DFT results

Gd3CNF2 (space group No. 164) by r2SCAN+rVV10 → volume 15.7 Å³ per atom
Cs2PdPt2Se4 (space group Fmmm) by r2SCAN+rVV10 → volume 28.4 Å³ per atom
Li2Si2O5 (space group Ccc2) by GGA-PBE → volume 11.7 Å³ per atom [experiment: volume = 11.23 Å³/atom (293 K, diffraction)]
KCdAs (space group No. 194) by r²SCAN → volume 29.8 Å³ per atom
Cr2RhIr (space group P63/mmc) by r²SCAN → volume 13.7 Å³ per atom
filled skutterudite NpFe4P12 by r²SCAN → volume 13.7 Å³ per atom
Sr2BeCrN4 (space group No. 36) by r²SCAN → volume 13.4 Å³ per atom
CrZnAl2 (space group I4/mmm), no spin by r²SCAN → volume 13.5 Å³ per atom
FeTaV2O8 (space group No. 44) by r2SCAN+U → volume 10.5 Å³ per atom
V3BrCl5 (space group Cm) by r²SCAN → volume 21.8 Å³ per atom
LaPaN3 (space group C2/m) by r²SCAN → volume 15.5 Å³ per atom
YAgTe2 (space group P-3m1) by r2SCAN+rVV10 → volume 28.3 Å³ per atom
AuUTe2 (space group No. 156) by GGA-PBE → volume 32.0 Å³ per atom
NaZnP (space group No. 129) by r²SCAN → volume 18.6 Å³ per atom
Ba5AgSb3 (space group No. 193) by r²SCAN → volume 39.7 Å³ per atom
GeNBr (space group Pca21) by r²SCAN → volume 21.7 Å³ per atom
tetragonal Ba2EuCu3O6 by r²SCAN → volume 14.9 Å³ per atom
lanthanum sulfide bromide (LaSBr) (space group No. 14) by vdW-DF3-opt2 → volume 29.0 Å³ per atom
Cs3ZnBr5 (space group No. 140) by GGA-PBE → volume 42.0 Å³ per atom
Ni5O6 (space group No. 12) by r2SCAN+U → volume 9.6 Å³ per atom
Dy3TiBi5 (space group Pnma) by r2SCAN+rVV10 → volume 29.9 Å³ per atom
YHfN2 (space group No. 166) by r²SCAN → volume 12.9 Å³ per atom
UHS (space group P63/mmc) by GGA-PBE → volume 14.7 Å³ per atom
VFeSb (space group No. 164), no spin by GGA-PBE → volume 14.9 Å³ per atom
Ag3AsSe3 (space group No. 161) by r²SCAN → volume 24.0 Å³ per atom [experiment: volume = 23.06 Å³/atom (diffraction)]
AgMnBr4 (space group No. 14) by r2SCAN+U+rVV10 → volume 26.8 Å³ per atom
LiCu2TaSe4 (space group No. 111) by r²SCAN → volume 25.0 Å³ per atom
LiWF4 (space group No. 65) by r2SCAN+U → volume 12.1 Å³ per atom
DyPtAl (space group P-62m) by GGA-PBE → volume 19.9 Å³ per atom
Pt2CuZn (space group No. 139) by r2SCAN+rVV10 → volume 13.6 Å³ per atom
Fe11Co3Ir2 (space group No. 123) by r²SCAN → volume 12.1 Å³ per atom
WRuB (space group No. 62), no spin by r²SCAN → volume 11.7 Å³ per atom